Computed values

Within LDA, neutral V$_{\mathrm{Mo}}$ in MoAl$_5$ intermetallic [R$\bar{3}$c] (48-atom cell, Al-rich) (remark: doubtful: it includes the strain energy of another functional's geometry) is found to have a formation energy of 1.5 eV.

An atomically thin sheet of Bi$_2$TeSe$_2$ [C2/m] (2 layers) was studied in PBE+D3(BJ), where its mean electron effective mass equals 0.10 m_e.

A (010) slab of Cs$_2$AgCuO$_2$ (cesium silver copper oxide) [C2/m] (5.9 Å film) was studied in MACE-MPA-0 (machine-learned potential), where its surface energy equals 0.1 J/m2.

Within SevenNet-0 (machine-learned potential), MnFe$_6$ intermetallic [C2/m] is found to have a lowest optical phonon at the zone centre (negative if imaginary) of 88.52 cm⁻¹.

P$_{\mathrm{S}}$ (next to 3 Mo) in ZrMoS$_4$ (zirconium molybdenum sulfide) [P$\bar{6}$m2] (1 in 16) was studied in LDA (remark: doubtful: it includes the strain energy of another functional's geometry), where its substitution energy equals 1.6 eV.

Within PBE, a slab cut parallel to the (010) plane of AgAl$_3$ intermetallic (about 12 Å thick ({110} on the underlying cubic axes), with Co for the outermost Ag) is found to have a mean distance to the nearest neighbour of 2.598 Å, a height between the outermost atoms of 9.720 Å and a distance from a replaced site to the nearest atom of the rest of the film of 2.267 Å.

A slab cut parallel to the (110) plane of CuZnO$_2$ (copper zinc oxide) (about 8 Å thick ({110} on the underlying tetragonal axes), with Mg for the outermost Cu) was studied in HSE03, where its electron affinity equals 3.0 eV.

ordered Cd$_{0.2}$Zn$_{0.8}$S [I$\bar{4}$m2] was studied in Stillinger-Weber (force field) (remark: without LO-TO splitting), where its highest zone-center phonon frequency equals 464 cm-1.

ordered Ge$_{0.75}$Si$_{0.25}$ [P3m1] was studied in PBEsol, where its lattice constant a equals 3.958 Å and its lattice constant c equals 19.60 Å.

Within PW91, neutral V$_{\mathrm{H}}$ in KH$_2$PO$_3$S [Cm] (32-atom cell) is found to have a net spin moment of the cell of 1 μB and a largest spin moment on one atom of 0.511 μB.

CoPd$_3$Ag$_5$Sn$_3$ intermetallic [P3m1] was studied in MACE-MPA-0 (machine-learned potential) (remark: doubtful: the cell and its end members may not have kept one structure), where its energy of mixing from Co4Ag5Sn3 and Pd4Ag5Sn3 in the P3m1 structure equals 17.56 meV/atom.

Neutral Bi$_{\mathrm{Te}}$ (3-fold site) in GeBi$_2$Te$_4$ [R$\bar{3}$m] (28-atom cell, from the pure elements) was studied in PET-MAD-S 1.6 (machine-learned potential) (remark: doubtful: it includes the strain energy of another functional's geometry), where its formation energy equals 0.6 eV.

Within LDA, Sr$_{\mathrm{Ca}}$ in CaSnPb$_2$ intermetallic [P4/mmm] (25% Sr) is found to have a density of states within about 0.4 eV of the Fermi level of 0.385 states/eV per atom.

A (110) slab of ordered Hf$_{0.5}$Ti$_{0.5}$Si$_2$ [F222] (4.2 Å film) was studied in PBEsol, where its density of states within about 0.2 eV of the Fermi level equals 0.478 states/eV per atom.

A (0001) slab of trigonal Te [P3$_1$21] (6.0 Å film) was studied in PBE+D3(BJ), where its theoretical smallest direct gap equals 0.988 eV. Experiment gives bulk Te (P3121) a band gap of 0.34 eV (crystalline Te).

Within LDA, ZrSeTe [P3m1] is found to have a density of states within about 0.2 eV of the Fermi level of 0.272 states/eV per atom and a mean Fermi velocity of 4.249 10⁵ m/s.

Within r²SCAN+rVV10, Cl substituting for S (site 4 of 4) in W3ReS8 [Pmm2] (6.25% Cl) is found to have a density of states within about 0.4 eV of the Fermi level of 0.129 states/eV per atom.

The (110) surface of SiSn [F-43m] (6.4 Å film, hydrogen-capped) was studied in HSE06@PBE, where its theoretical band gap equals 2.0 eV.

Within BLYP, a (11$\bar{2}$0) slab of AlB2-type ThAl$_2$ (6.6 Å film) (remark: doubtful: it includes the strain energy of another functional's geometry) is found to have a surface energy of 1.1 J/m2.

Neutral V$_{\mathrm{N}}$ (next to 3 Ta and 3 W) in TaWMoN$_3$ (tantalum tungsten molybdenum nitride) [P3m1] (24-atom cell) was studied in PBEsol, where its density of states within about 0.4 eV of the Fermi level equals 0.438 states/eV per atom.

A (001) slab of rock-salt NbC [Fm$\bar{3}$m] (13.4 Å film) was studied in PBE, where its surface energy equals 1.4 J/m2. In experiments on NbC (Fm-3m), the mean surface energy is 2.35 J/m².

An atomically thin sheet of W$_2$MoS$_6$ (tungsten molybdenum sulfide) [Cm] (1 layer) was studied in HSE06@PBE, where its theoretical smallest direct gap equals 2.434 eV.

A (010) slab of M'-type LuTaO$_4$ (10.8 Å film) was studied in PBEsol, where its theoretical smallest direct gap equals 4.153 eV.

Within rSCAN, a slab cut parallel to the (100) plane of TiGeSb (about 7 Å thick, with Bi for the outermost Sb) is found to have a work function of 4.2 eV.

A (100) slab of orthorhombic NiGe (10.6 Å film) was studied in r2SCAN, where its work function equals 4.7 eV.

Within PET-OMAD-S (machine-learned potential), GaAl3As4 [P-3m1] is found to have a volume of 18 Å³/atom.

B$_{\mathrm{C}}$ (site 4 of 4) in VSi$_3$C$_4$ [P3m1] (1 in 16) was studied in HSE06, where its net spin moment of the cell equals 3.041 μB and its largest spin moment on one atom equals 0.808 μB.

Within PBE+D3(BJ), MoReS$_3$Se [P3m1] (remark: doubtful: the cell's symmetry or starting geometry may have kept it from a lower structure) is found to have a lattice constant a of 3.138 Å and a lattice constant c of 12.35 Å.

A (110) slab of NaNO$_2$ [Imm2] (14.8 Å film) was studied in HSE06@PBE, where its theoretical smallest direct gap equals 4.422 eV. Measurements on bulk NaNO2 (Imm2) find an optical gap of 3.22 eV (77 K, optical absorption onset).

Within SevenNet-0 (machine-learned potential), a (100) slab of Sr$_2$HfSnO$_6$ (strontium hafnium tin oxide) [I4/m] (11.3 Å film) is found to have a surface energy of 1.1 J/m2.

Within MACE-MPA-0 (machine-learned potential), InAlO$_3$ (indium aluminum oxide) [Cm] is found to have a formation energy of -2.3 eV/atom.

Within HSE06, a (001) slab of MgO (magnesium oxide) (16.8 Å film) is found to have an ionization energy of 6.4 eV. As measured, MgO (Fm-3m) has an ionisation energy of 9.1 eV (UPS).